compound & space group & case & lab value & method & remark & result \\
\hline
Ca$_4$ZnS$_5$ & R$\bar{3}$m & - & - & PET-MAD-S 1.6 (machine-learned potential) & - & C44 32.45 GPa; ν$_H$ 0.350; polycrystalline P-wave velocity 5.659 km/s; transverse elastic wave velocity in the polycrystal 2.718 km/s; Debye temperature from elastic constants 326.2 K \\
TeSe & P1 & - & - & DFT (PBEsol) & - & enthalpy of formation -0.02 eV atom⁻¹ \\
ZrCo$_2$Ge$_3$ & I4/mmm & - & - & r2SCAN meta-GGA & - & cell volume per atom 15.1 Å^3/atom \\
Fe$_3$Pt$_2$PdNi$_6$ & Pmm2 & external pressure of 7.5 GPa & - & DFT (PBEsol) & - & DOS within ~0.4 eV of E$_F$ 0.935 states/eV per atom; spin polarisation near the Fermi level -56.13 %; maximum spin magnetic moment on a single atom 3.028 μ_B \\
LaAlO$_3$ & Pm$\bar{3}$m & keeping the LaTiO$_3$ lattice & - & DFT (PBEsol) & - & wavenumber of the lowest-lying optical phonon at the Brillouin zone centre (negative if imaginary) 34.32 1/cm \\
In$_3$Al$_3$P$_5$Sb & P3m1 & biaxially strained by +3% in the (10$\bar{1}$0) plane, cell otherwise fixed & - & r2SCAN meta-GGA & - & nearest-neighbor distance averaged over all atoms 2.510 Å; smallest first-neighbour distance of aluminum 2.408 Å; first-shell Al bond distance (max.) 2.724 Å \\
MgZn4O5 & Immm & - & - & DFT (PBEsol) & without LO-TO splitting & highest Γ-point phonon frequency 526 1/cm \\
Cu$_2$Ni$_3$Sn$_2$ & Cm & under +4.5% shear between [100] and [010] & - & r2SCAN meta-GGA & - & DOS within ~0.2 eV of E$_F$ 0.608 states/eV per atom; elastic strain energy 2.319 meV atom⁻¹; tangential stress 1.131 GPa \\
Y$_4$HfN$_5$ & I4/m & - & - & PET-MAD-S 1.6 (machine-learned potential) & - & C44 130.4 GPa; ν$_H$ 0.183; polycrystalline P-wave velocity 6.927 km/s; transverse elastic wave velocity in the polycrystal 4.314 km/s; Debye temperature from elastic constants 586.8 K \\
MoCr$_2$InB$_4$ & Pmmm & - & - & PET-OMat-S (machine-learned potential) & - & enthalpy of formation -0.24 eV atom⁻¹ \\
NbCr3Al2C2 & P3m1 & - & - & PBEsol+DMFT & - & largest local d moment surviving at long times in the paramagnet 0.482 μ_B; maximum short-time (τ = 0) d-shell moment 1.978 μ_B; ratio of the quasiparticle effective mass to the band mass 1.348 \\
BiCo$_2$F$_9$ & P321 & - & - & MS0 & - & computed band gap 0.00 eV \\
ScO$_2$ & C2/m & biaxial ε$_∥$ = -2.4%, (001) plane & - & HSE12 & - & computed direct band gap 5.920 eV; elastic strain energy 13.53 meV atom⁻¹; avg. in-plane stress (+ = tension) -8.982 GPa \\
Nb2O5 & Pmma & +2% biaxial strain in the (001) plane, other dimensions held & unstrained Nb2O5 (orthorhombic T-phase, Pbam): band gap 3.42 eV (powder, UV-vis spectroscopy) & HSE06 hybrid DFT & - & computed direct band gap 3.271 eV \\
Sr$_4$PbSnS$_6$ & C2/m & - & - & DFT-LDA & - & enthalpy of formation -1.73 eV atom⁻¹ \\
La$_5$CoSn & P4/mmm & - & - & revTPSS & - & DOS within ~0.2 eV of E$_F$ 1.233 states/eV per atom \\
SnW$_2$Se$_8$ & P$\bar{3}$m1 & - & - & r2SCAN+D3(BJ) & - & DOS within ~0.4 eV of E$_F$ 0.593 states/eV per atom \\
Ta$_2$MoPt & P4/mmm & - & - & MACE-MPA-0 (machine-learned potential) & - & enthalpy of formation -0.36 eV atom⁻¹ \\
V$_2$CoNiSi$_2$ & P$\bar{4}$m2 & biaxial ε$_∥$ = +0.5%, (001) plane & - & MACE-MPA-0 (machine-learned potential) & - & elastic strain energy 0.526 meV atom⁻¹; avg. in-plane stress (+ = tension) 1.242 GPa \\
Ti$_3$W$_3$Al$_2$C$_4$ & P3m1 & - & - & DFT (PBEsol) & - & cell volume per atom 12.0 Å^3/atom \\
Pd$_{12}$CoSn$_3$ & P4/mmm & - & - & MACE-MPA-0 (machine-learned potential) & - & cell volume per atom 16.1 Å^3/atom \\
Zn$_2$Si$_2$P$_3$Sb & C2 & keeping the Zn$_2$Si$_2$As$_3$Sb lattice & - & DFT-LDA & - & m$_h$* (harmonic average over directions) 0.185 m0 \\
ScMn$_2$ & Fd$\bar{3}$m & - & - & HISS & doubtful & wavenumber of the lowest-lying optical phonon at the Brillouin zone centre (negative if imaginary) -49.50 1/cm \\
Gd$_3$S$_2$F$_4$ & I4/mmm & - & - & HSEsol & - & net magnetic moment μ 2.34 Bohr magnetons per atom \\
fcc Ir & Fm$\bar{3}$m & - & volume 14.15 Å³/atom (diffraction) & DFT-LDA & - & cell volume per atom 13.8 Å^3/atom \\
CsAuMnTe$_2$ & Cmme & spiral magnetic structure, 120° turn angle & - & DFT-LDA & - & net magnetic moment μ 0.00 Bohr magnetons per atom \\
SnZrHfO₆ & P3m1, #156 & - & - & HSEsol & - & computed direct band gap 4.573 eV \\
Mo$_5$Cr & C2/m & uniaxial strain ∥ [010]: -1% & - & r2SCAN meta-GGA & - & first-shell Cr bond distance (max.) 2.664 Å; mean transverse strain ε$_{trans}$ 0.251 % \\
W$_2$MoSiC$_4$ & P3m1 & 30% unlike-species pairs, P3m1 ordering & - & HSE06 hybrid DFT & - & DOS within ~0.4 eV of E$_F$ 0.393 states/eV per atom \\
HfRe2S3Se2Te & Cm & -2.4% biaxial strain in the (001) plane, other dimensions held & - & rev-vdW-DF2 & - & avg. in-plane stress (+ = tension) -5.373 GPa \\
Pb4SnSe3Te2 & R3m & +0.75% biaxial strain in the (11-20) plane & - & PET-OMat-S (machine-learned potential) & - & cell volume per atom 32.0 Å^3/atom \\
In$_2$Ga$_2$SnO$_8$ & C2/m & - & - & r2SCAN meta-GGA & doubtful & m$_h$* (harmonic average over directions) 0.893 m0 \\